Calculated properties

When tetragonal ordered Ge0.75Si0.25 (P-4m2, #115) (uniaxially strained by +1% along [001]) is calculated with Tersoff (force field), the volume per atom is 22.0 Å^3/atom. When cubic SrRuO3 (Pm-3m) is calculated with PBE, the volume per atom is 12.5 Å^3/atom. As measured, SrRuO3 (Pnma) has a volume of 12.08 Å³/atom (diffraction). When trigonal Mn2NiO3 (P-3m1, #164) is calculated with PBE, the volume per atom is 10.2 Å^3/atom. We ran r2SCAN on stannite Cu2HgSiTe4 (uniaxially strained by +0.75% along [110]) and found that its volume per atom is 28.1 Å^3/atom. We ran PBE on TaNb2TiCo8 (P3m1) and found that its volume per atom is 12.6 Å^3/atom. We ran PBEsol on corundum-type Ga2O3 ((0001) in-plane biaxial strain of -1%) and found that its volume per atom is 9.6 Å^3/atom. Measurements on unstrained Ga2O3 (C2/m) find a volume of 10.44 Å³/atom (273 K, diffraction). When Mg4HfTiS8 (P2221) is calculated with MS2, the volume per atom is 20.7 Å^3/atom. We ran PBE on In2AlP2As (P3m1) (at 0.5 GPa) and found that its volume per atom is 25.2 Å^3/atom.